Computed values

With r2SCAN, we obtain for Rh2Si2Sr (I4/mmm, tetragonal) a volume of 18.0 Å³/atom.
With r2SCAN, we obtain for O3PbPt (R-3, rhombohedral) a volume of 16.6 Å³/atom.
Calculations on Bi2SSeTe (R3m, rhombohedral) with r²SCAN+rVV10 yield a volume of 29.9 Å³/atom.
Calculations on AlMg3Sr2 (P6_3/mmc, hexagonal) with r2SCAN yield a volume of 28.8 Å³/atom.
Calculations on NaLiNb2O6 (R3) with r²SCAN+rVV10 yield a volume of 11.3 Å³/atom.
Calculations on AsSr2Te4Tl (Cm, monoclinic) with r²SCAN+rVV10 yield a volume of 35.2 Å³/atom.
With r2SCAN, we obtain for AgCl4Cs5 (R-3m, rhombohedral) a volume of 45.0 Å³/atom.
With r2SCAN, we obtain for LuBi2O4Br (P4/mmm) a volume of 17.1 Å³/atom. Experimentally, it has a volume of 16.82 Å³/atom (diffraction).
With r2SCAN, we obtain for Na4WO5 (P-1) a volume of 11.9 Å³/atom.
Calculations on InMgNiSc (F-43m, cubic) with r2SCAN yield a volume of 17.3 Å³/atom.
With r2SCAN, we obtain for CdTe2Zn (P-4m2, tetragonal) a volume of 31.8 Å³/atom.
With r2SCAN, we obtain for AlO3Sc (R-3, rhombohedral) a volume of 10.0 Å³/atom. Measurements on AlO3Sc (Pnma) find a volume of 9.30 Å³/atom (293 K, diffraction).
Calculations on AlBeF6Na (P-31c, trigonal) with r2SCAN yield a volume of 10.5 Å³/atom.
With r2SCAN, we obtain for Bi2HNa5 (Amm2, orthorhombic) a volume of 27.6 Å³/atom.
With r²SCAN+rVV10, we obtain for H2P2Pt (P-3m1, trigonal) a volume of 13.5 Å³/atom.
With HSE06, we obtain for NaSbSe2 (C2/c) a volume of 27.6 Å³/atom.
Calculations on Al3MgN6ScSi (P2_1, monoclinic) with r2SCAN yield a volume of 11.0 Å³/atom.
Calculations on Cl9SbTe (P6_3, hexagonal) with r²SCAN+D4 yield a volume of 29.2 Å³/atom.
With r2SCAN, we obtain for AgCl5Cs2Ge (Cm, monoclinic) a volume of 31.9 Å³/atom.
With r2SCAN, we obtain for O5V2 (P-1, triclinic) a volume of 12.9 Å³/atom. Measurements on O5V2 (Pmmn) find a volume of 12.80 Å³/atom (292 K, diffraction).
Calculations on PS4Tl3 (R3m, rhombohedral) with r²SCAN+rVV10 yield a volume of 25.2 Å³/atom. Measurements on PS4Tl3 (Pnma) find a volume of 26.53 Å³/atom (diffraction).
With r2SCAN, we obtain for Li2Mo2N4Zn (R-3m, rhombohedral) a volume of 9.9 Å³/atom.
Calculations on CuNiO2 (C2/m) with r²SCAN+U yield a volume of 9.6 Å³/atom.
Calculations on Ag2BaS4Si (I-42m, tetragonal) with r²SCAN+rVV10 yield a volume of 22.6 Å³/atom.
With optB86b-vdW, we obtain for CaNSr (R3m, rhombohedral) a volume of 25.9 Å³/atom.
With r²SCAN+rVV10, we obtain for AlRbSi (P6_3/mmc, hexagonal) a volume of 30.0 Å³/atom.
Calculations on NiScSi (Pnma, orthorhombic) with r2SCAN yield a volume of 14.7 Å³/atom. Experimentally, it has a volume of 14.81 Å³/atom (diffraction).
Calculations on thortveitite-type As2Ca2O7 with r2SCAN yield a volume of 14.4 Å³/atom.
With r2SCAN, we obtain for CNRb (Pmmn, orthorhombic) a volume of 26.3 Å³/atom.
Calculations on Be2IrSi (Pmmn, orthorhombic) with r2SCAN yield a volume of 11.1 Å³/atom.
Calculations on GeLi2Sn (P4/mmm, tetragonal) with r2SCAN yield a volume of 18.1 Å³/atom.
Calculations on FeSiSe (Pmn21) with r2SCAN yield a volume of 14.6 Å³/atom.